Computed values

orthorhombic GdScS3 (space group Pnma) by optB86b-vdW -> V/N 21.2 Å³/atom; vs experiment: volume = 21.24 Å³/atom (diffraction)
Ni3TeO6 (space group R3) by RPBE -> spin moment per Ni atom 1.52 μ_B; vs experiment: ordered moment = 2.03 μB (for Ni, neutron powder diffraction)
α-V2O5 (space group Pmmn) by optB86b-vdW -> calculated min. direct gap 2.03 eV; vs experiment: smallest direct gap = 2.3 eV (powder, diffuse reflectance)
YAG (Y3Al5O12) (space group Ia-3d) by LAK -> bulk modulus K 186 GPa; vs experiment: bulk modulus = 186 GPa (garnet)